Simulation summary

Within AM05, BiTeF (P63mc) (+2% biaxial strain in the (0001) plane) (remark: without LO-TO splitting) is found to have a top zone-centre optical mode of 204 1/cm.

triclinic GaInS₅Te (P1) was studied in LDA (remark: without LO-TO splitting), where its top zone-centre optical mode equals 383 1/cm.

Within r2SCAN, tetragonal CaNPt (P4₂/mmc) (remark: without LO-TO splitting) is found to have a top zone-centre optical mode of 882 1/cm.

orthorhombic O₆PbSnTi₂ (Amm2) (+1.2% biaxial strain in the (001) plane) was studied in PBEsol (remark: without LO-TO splitting), where its top zone-centre optical mode equals 814 1/cm.

Within PBEsol, orthorhombic CuNi₂Pt₂Ru₃ (Fmmm) (-1% biaxial strain in the (001) plane) (remark: without LO-TO splitting) is found to have a top zone-centre optical mode of 275 1/cm.

Within r2SCAN, tetragonal Ga₂LiRbS₄ (I-4) (remark: without LO-TO splitting) is found to have a top zone-centre optical mode of 366 1/cm.

orthorhombic Fe₃Mn₂ (Fmmm) was studied in MEAM (force field) (remark: without LO-TO splitting), where its top zone-centre optical mode equals 265 1/cm.

trigonal CdMg₂O₃ (P-3m1) (-1.6% biaxial strain in the (10-10) plane) was studied in r2SCAN (remark: without LO-TO splitting), where its top zone-centre optical mode equals 617 1/cm.

hexagonal FrO₂Y (P6₃/mmc) was studied in PBEsol (remark: without LO-TO splitting), where its top zone-centre optical mode equals 477 1/cm.

Within PET-OMat-S+D3(BJ) (machine-learned potential), 1T-hafnium disulfide (P-3m1) (+0.5% biaxial strain in the (0001) plane) (remark: without LO-TO splitting) is found to have a top zone-centre optical mode of 333 1/cm. When unstrained HfS2 (P-3m1) is measured, the highest zone-centre phonon is 338 cm⁻¹ (Raman at room temperature).

CsRbPb2Cl6 (Pmn21) was studied in r2SCAN (remark: without LO-TO splitting), where its top zone-centre optical mode equals 225 1/cm.

Within PBEsol, CaSnS3 (Pnma) (remark: without LO-TO splitting) is found to have a top zone-centre optical mode of 322 1/cm.

TiAgB (Cmcm) was studied in HSE06 (remark: without LO-TO splitting), where its top zone-centre optical mode equals 854 1/cm.

Within PET-OMAD-S (machine-learned potential), TiGaAl (P-6m2) (remark: without LO-TO splitting) is found to have a top zone-centre optical mode of 355 1/cm.

Within EAM (force field), TiAuAl (F-43m) (remark: without LO-TO splitting) is found to have a top zone-centre optical mode of 191 1/cm.

tetragonal CoTa₂ (I4/mcm) was studied in PET-OMAD-S (machine-learned potential) (remark: without LO-TO splitting), where its top zone-centre optical mode equals 289 1/cm.